Simulation summary

Crystal; Symmetry; System; experiment; Method; Remark; Result
germanium oxide; I4_1/amd; -; GeO2 (P42/mnm): volume 9.21 Å³/atom (diffraction); PBEsol; -; V/N 11 Å^3/atom
Co1 Ni4 Si10; C2/m; +1% (001) biaxial strain; -; MACE-MPA-0 (machine-learned potential); -; V/N 13 Å^3/atom
Ba2ScNbO6; P4/mmm; +0.5% uniaxial strain along [110]; -; SevenNet-0 (machine-learned potential); -; "total energy per atom referenced to zero strain 0.241 meV atom⁻¹; applied uniaxial stress (σ > 0 for tension) 1.064 GPa"
hexagonal hafnium diboride; -; +2.4% (0001) biaxial strain; -; PW91; -; "density of electronic states g(E) within roughly 0.2 eV on either side of the Fermi level 0.113 states/eV per atom; total energy per atom referenced to zero strain 19.48 meV atom⁻¹; average in-plane normal stress (+ tensile, − compressive) 12.96 GPa"
Au1 In1 O1; Cmme; P = 6 GPa; -; r²SCAN; -; "a-axis lattice constant 6.045 Å; unit-cell parameter b 8.581 Å; c-axis length 4.187 Å; ρ 10.02 g/cc; average nearest-neighbor distance ⟨dNN⟩ 2.105 Å; shortest In nearest-neighbour distance 2.273 Å"
P-copper tungsten sulfide; -; -3% (001) biaxial strain; -; PET-OMAD-S+D3(BJ) (machine-learned potential); -; "total energy per atom referenced to zero strain 16.74 meV atom⁻¹; average in-plane normal stress (+ tensile, − compressive) -4.738 GPa"
Mg3 O4 Zn1; Pm-3m; +2.25% shear, axes [001] and [110]; -; r²SCAN; without LO-TO splitting; highest optical phonon frequency at Γ 533 1/cm
S1 Sb4 Se1; Pc; -; -; PBEsol; -; V/N 26 Å^3/atom
Ge1 O8 Si3; C2; -; -; MS2; -; calculated direct gap Eg,dir 5.199 eV
Al2 Cu1; I4/mcm; P = 9 GPa; -; revTPSS; doubtful: it includes the strain energy of another functional's geometry; enthalpy difference with respect to the I4/mmm structure -53.65 meV atom⁻¹
Sn3SSe2; Cmmm; +2.4% shear strain between [100] and [001]; -; LDA; -; calculated energy band gap 0.0 eV
Cl2 P2 Sc1 Ta1; P2/m; -; -; PBE+D3(BJ); -; average distance from the P site to its 5 nearest neighbors 2.818 Å
Ge1 Ni2 Si1 Ti2; P2_1/m; +1% (010) biaxial strain; -; WC; doubtful: the average over energy may be far from the value at the Fermi level itself, and can even change the other way; density of electronic states g(E) within roughly 0.4 eV on either side of the Fermi level 0.554 states/eV per atom
Cd1 Sn1 Te2; R3m; +3% shear, axes [1-100] and [11-20]; -; HSE06@PBE; doubtful: the step to a band edge, which was taken from another method's bands, may not hold here; calculated direct gap Eg,dir 0.332 eV
Ca1 O6 Sn2 Sr1; P4/mmm; P = 6 GPa; -; HSE06@PBE; -; calculated direct gap Eg,dir 4.827 eV
Au3Sn; Fm-3m; -; -; r²SCAN; -; V/N 19 Å^3/atom
Al10 Nb1 Ti1; P312; -; -; PET-OMat-S (machine-learned potential); -; bulk modulus 97 GPa
Fe3 Ni1 O4; Pmmm; -; -; PBEsol; -; "density of electronic states g(E) within roughly 0.2 eV on either side of the Fermi level 0.753 states/eV per atom; spin polarization P close to the Fermi level -80.60 %; maximum atom-resolved spin moment 3.665 Bohr magnetons"
LaSb3O9; C2221; -; -; PBEsol; -; CBM effective mass 0.50 m_e
Au1 Pd1 Sn8; C222; (001)-plane biaxial strain: +1.5%, cell clamped out of plane; -; PBE; -; "average nearest-neighbor distance ⟨dNN⟩ 2.856 Å; shortest Au nearest-neighbour distance 2.927 Å; longest center-to-vertex distance in the Au coordination polyhedron 2.959 Å"
S2 Se1 Sn2 Te1; P3m1; ordered P3m1 structure with 20% unlike-atom pairs; -; PBE+D3(BJ); -; enthalpy of formation -0.3 eV/atom
Mg1 O6 Si2 Zn1; Cm; +2% axial strain along [010] at fixed cross-section; -; PBEsol; -; calculated energy band gap 3.3 eV
Fe5 Ni1 Te6; P-3m1; -; -; PBE; -; "density of electronic states g(E) within roughly 0.4 eV on either side of the Fermi level 1.036 states/eV per atom; spin polarization P close to the Fermi level -36.12 %; maximum atom-resolved spin moment 1.942 Bohr magnetons"
Br1 In2 P1; -; two-dimensional crystal; -; HSE06@PBE; -; calculated energy band gap 0.5 eV
1T-ferrous iodide; -; uniaxial strain ε = +2% along [11-20]; "unstrained FeI2 (CdI2 type, P-3m1): a = 4.048, c = 6.764 Å; unstrained FeI2 (P-3m1): density 5.31 g/cm³ (given as specific gravity)"; r2SCAN+rVV10; -; "a-axis lattice constant 4.006 Å; c-axis length 6.699 Å; ρ 5.455 g/cc; average nearest-neighbor distance ⟨dNN⟩ 2.803 Å; shortest I nearest-neighbour distance 2.803 Å; longest center-to-vertex distance in the I coordination polyhedron 2.835 Å"
manganese dibromide; C2/m; -0.8% (001) biaxial strain; -; rVV10; -; V/N 27 Å^3/atom
Al3 Ga3 La2 Pd4; P6/mmm; +1% (10-10) biaxial strain; -; PBE; -; "density of electronic states g(E) within roughly 0.4 eV on either side of the Fermi level 0.440 states/eV per atom; total energy per atom referenced to zero strain 2.154 meV atom⁻¹; average in-plane normal stress (+ tensile, − compressive) 1.776 GPa"
Ba1 Hf1 O6 Sr1 Ti1; Pmmm; -3% axial strain along [001] at fixed cross-section; -; AM05+U; -; calculated direct gap Eg,dir 2.617 eV
Al4 Ni3; R-3m; +2.25% shear, axes [0001] and [1-100]; -; PBEsol; -; "average nearest-neighbor distance ⟨dNN⟩ 2.414 Å; shortest Ni nearest-neighbour distance 2.402 Å; longest center-to-vertex distance in the Ni coordination polyhedron 2.739 Å"
tetragonal yttrium oxychloride; -; +3.38% shear, axes [001] and [100]; -; PBE; -; εs 20
Cd1 Mg2 O4 Zn1; P4/mmm; P = 12 GPa; -; PBE; -; V/N 10 Å^3/atom
8H-silicon carbide; P6_3mc; +1% (0001) biaxial strain; unstrained SiC (8H, P63mc): band gap 2.86 eV (indirect, exciton gap); HSE06@PBE; -; calculated energy band gap 2.7 eV